PuIn2 (space group P6/mmm, No. 191) was studied in rMS-RPBEl (remark: not the ground state), where its average volume per atom equals 25.1 Å³ per atom.

HfVNb2N2 (space group Amm2, No. 38) was studied in r2SCAN meta-GGA, where its average volume per atom equals 13.3 Å³ per atom.

Mg2CdZnS4 (space group P3m1, No. 156) was studied in DFT (PBEsol), where its average volume per atom equals 22.2 Å³ per atom.

Within r2SCAN meta-GGA, Pd5Ag2Te (space group I4mm, No. 107) (+1.2% uniaxial strain along [001]) is found to have an average volume per atom of 16.6 Å³ per atom.

Within HSE12, MgSc2Fe (space group P4/mmm, No. 123) is found to have an average volume per atom of 19.2 Å³ per atom.

Within r²SCAN+rVV10, Y2Zn2Cd (space group P4/mbm) is found to have an average volume per atom of 22.3 Å³ per atom.

Within r2SCAN meta-GGA, Ag2GeSTe2 (space group Cmc2_1, No. 36) is found to have an average volume per atom of 27.9 Å³ per atom.

Within DFT (PBEsol), Rh2O3(II)-type Fe2O3 (space group Pbcn, No. 60) (-2.25% biaxial strain in the (100) plane) (remark: doubtful) is found to have an average volume per atom of 8.0 Å³ per atom. In the lab, unstrained Fe2O3 (R-3c) shows a volume of 10.06 Å³/atom (diffraction).

Sc8AsP5Se2 (space group Immm) was studied in DFT (PBEsol), where its average volume per atom equals 18.7 Å³ per atom.

Within PET-OMat-S (machine-learned potential), Sc4Ru (space group I4/m, No. 87) is found to have an average volume per atom of 21.6 Å³ per atom.

Ca5Pt4 (space group C2/m, No. 12) (+1.5% biaxial strain in the (001) plane) was studied in r2SCAN meta-GGA, where its average volume per atom equals 24.3 Å³ per atom.

MoSn3S6Se2 (space group C2/m, No. 12) was studied in PET-MAD-S 1.6 (machine-learned potential), where its average volume per atom equals 24.4 Å³ per atom.